Simulation summary

W2MoS3Se3 in Cm
functional: SevenNet-0+D3(BJ) (machine-learned potential)
bulk modulus: 59 GPa

Ru2TaNbO8 in Immm, #71
functional: MACE-MPA-0 (machine-learned potential)
bulk modulus: 202 GPa

TaNbAsP in Imm2
functional: PET-OMAD-S (machine-learned potential)
bulk modulus: 177 GPa

MgZnO2 in P4/mmm, #123
functional: GGA-PBE
bulk modulus: 159 GPa

Li4NI in R-3m, #166
functional: GGA-PBE
bulk modulus: 34 GPa

Hg3Zn3Te5Se in P31m, #157
functional: PET-MAD-S 1.6 (machine-learned potential)
bulk modulus: 43 GPa

In5PAs4 in R3m
functional: PET-OMat-S (machine-learned potential)
bulk modulus: 50 GPa

MnFe3 in Cmmm, #65
functional: PET-OMat-S (machine-learned potential)
bulk modulus: 161 GPa

Gd4LuSc3O12 in P-1
functional: SevenNet-l3i5 (machine-learned potential)
bulk modulus: 155 GPa

IrCuAl2 in P6_3mc, #186
functional: PET-OMat-S (machine-learned potential)
bulk modulus: 143 GPa

Cs2Rb2Au7Sn2 in R3m, #160
functional: PET-OMat-S (machine-learned potential)
bulk modulus: 32 GPa

Pb2SeS in P4/mmm, #123
functional: PET-OMAD-S (machine-learned potential)
bulk modulus: 50 GPa

In2AlGaO6 in R3
functional: MACE-MPA-0 (machine-learned potential)
bulk modulus: 180 GPa

Ba4ZrTiSn2O12 in I4/mmm, #139
functional: rigid-ion Morse (force field)
bulk modulus: 161 GPa

Co3Pd in Imm2, #44
functional: SevenNet-l3i5 (machine-learned potential)
bulk modulus: 177 GPa

Ta2WMo in Immm, #71
functional: GGA-PBEsol
bulk modulus: 254 GPa

Li4AgCl3Br2 in Immm, #71
functional: GGA-PBEsol
bulk modulus: 35 GPa

SnSiGeO6 in P1, #1
functional: rigid-ion Morse (force field)
bulk modulus: 13 GPa

Mg2GeSiN4 in Pc, #7
functional: SevenNet-l3i5 (machine-learned potential)
bulk modulus: 157 GPa

AlB5N6 in P-62m, #189
functional: rVV10
bulk modulus: 124 GPa

Pt4SiGe in Cmmm, #65
functional: GGA-PBE
bulk modulus: 192 GPa

TaMoC2 in P-6m2, #187
functional: SevenNet-l3i5 (machine-learned potential)
bulk modulus: 280 GPa

Zn3Cd2HgS6 in P1, #1
functional: PET-OMat-S (machine-learned potential)
bulk modulus: 59 GPa

TaNbV2O8 in P-1
functional: CHGNet 0.3.0 (machine-learned potential)
bulk modulus: 177 GPa

Ca3SiN in Pm-3m, #221
functional: r²SCAN
bulk modulus: 62 GPa

Sn2Ge3Si3 in P3m1, #156
functional: PET-OMat-S (machine-learned potential)
bulk modulus: 58 GPa

MgO in Fm-3m, #225
functional: r²SCAN
bulk modulus: 171 GPa
measured: bulk modulus 163 GPa (periclase)

TiSnSiO6 in P1
functional: rigid-ion Morse (force field)
bulk modulus: 59 GPa

gamma-CuBr in F-43m, #216
functional: GGA-PBEsol
bulk modulus: 54 GPa
measured: bulk modulus 36.6 GPa (powder, high-pressure neutron diffraction)

BaSrSi12 in Amm2, #38
functional: PET-MAD-S 1.6 (machine-learned potential)
bulk modulus: 71 GPa

Cr2Mo2FeCoB4 in P2/m, #10
functional: SevenNet-l3i5 (machine-learned potential)
bulk modulus: 278 GPa

Pt6CoNiGe4Si4 in Cm
functional: PET-OMat-S (machine-learned potential)
bulk modulus: 157 GPa